DFT results

Within PET-OMAD-S (machine-learned potential), GaN2Sc (P3m1, trigonal) is found to have a c44 of 55.21 GPa, a ν_VRH of 0.331, a polycrystalline longitudinal sound velocity of 7.094 km/s, a vt (polycrystal) of 3.564 km/s and an elastic-constant Debye temperature TD of 509.2 K.
Within r²SCAN, AuCu3-type In3Sc is found to have a c44 of 22.83 GPa, a ν_VRH of 0.330, a polycrystalline longitudinal sound velocity of 3.700 km/s, a vt (polycrystal) of 1.864 km/s and an elastic-constant Debye temperature TD of 219.8 K.
Within GGA-PBEsol, rock-salt LaSe (Fm-3m, cubic) is found to have a c44 of 15.81 GPa, a ν_VRH of 0.309, a polycrystalline longitudinal sound velocity of 4.321 km/s, a vt (polycrystal) of 2.271 km/s and an elastic-constant Debye temperature TD of 251.2 K. When it is measured, the Debye temperature is 231 K (NaCl type, calorimetric, from specific heat at helium temperatures).
Within PET-MAD-S 1.6 (machine-learned potential), AlN is found to have a c44 of 117.7 GPa, a ν_VRH of 0.231, a Vickers hardness HV from an empirical formula of 19.10 GPa, a polycrystalline longitudinal sound velocity of 10.51 km/s, a vt (polycrystal) of 6.220 km/s and an elastic-constant Debye temperature TD of 939.5 K. Experiment gives it a C44 of 124.6 GPa (single crystal, ultrasonic pulse-echo), a Poisson's ratio of 0.24 (ceramic), a Knoop hardness of 1230 kgf/mm², or 12.06 GPa (hexagonal, load 1 kgf), a longitudinal speed of sound of 11354 m/s (wurtzite), a transverse speed of sound of 6333 m/s (wurtzite) and a Debye temperature of 966 K (single crystal, from elastic constants, average of measured single-crystal elastic constants).